Crystal & Space group & Functional & Remark & Result & measured \\
\hline
Co5SbAs & Fd-3m, #227 & DFT-PBE & - & max. atomic spin moment ms 1.280 Bohr magnetons & - \\
LiAgF2 & R-3m & DFT-PBEsol & - & ΔHf -1.94 eV/atom & - \\
YScN2 & P4/mmm & WC & - & lowest ω_opt(Γ) (< 0 if imaginary) -152.2 cm⁻¹ & - \\
scandium tantalum oxide (ScTaO4) & I-4m2, #119 & DFT-PBEsol & - & calculated smallest valence-to-conduction band gap at the same k-point 3.030 eV & - \\
Al5P3As2 & I-4m2, #119 & DFT-r2SCAN & - & low-frequency dielectric constant 9.8 & - \\
CdGeO2Br2 & Pmm2 & DFT (LDA) & doubtful & DOS near EF (about ±0.2 eV) 0.036 states/eV per atom & - \\
CsCl-type PbTe & - & GFN1-xTB (tight binding) & - & E − E_rocksalt 179.5 meV/atom & - \\
CaZrPd4P4 & C2/m & DFT-PBE & - & ΔHf -0.77 eV/atom & - \\
intermetallic RuMo2 & I4/mmm, #139 & DFT-PBEsol & - & average volume per atom 14.8 Å³ per atom & - \\
gallium tin oxide (Ga4SnO8) & C2/m, #12 & DFT-PBE & - & shortest O–X distance (X in the first shell) 1.855 Å; maximum first-shell O–neighbour separation r_max 2.122 Å & - \\
hexagonal close-packed Pb & - & DFT-PBE & - & density 10.83 g/cm³; average nearest-neighbor distance ⟨dNN⟩ 3.542 Å; lattice constant a 3.542 Å; c-axis lattice parameter 5.849 Å; shortest interatomic distance involving Pb 3.542 Å & a = 3.48, c = 5.59 Å (diffraction); Pb (Fm-3m): density 11350 kg/m³, or 11.35 g/cm³ (293 K) \\
hafnium molybdenum nitride (HfMo2N3) & P6_3/mmc, #194 & DFT (LDA) & doubtful: it includes the strain energy of another functional's geometry & ΔHf -1.32 eV/atom & - \\